Simulation summary

## diamond cubic Sn
PBEsol results
V/N: 34.9 Å3/atom
measured: volume 34.19 Å³/atom (diffraction)

## ZrVSe$_{2}$Te$_{2}$ (Pm, monoclinic), ultrathin sheet, 2 layers
PBE+D3(BJ) results
remark: doubtful
vacuum work function: 4.81 eV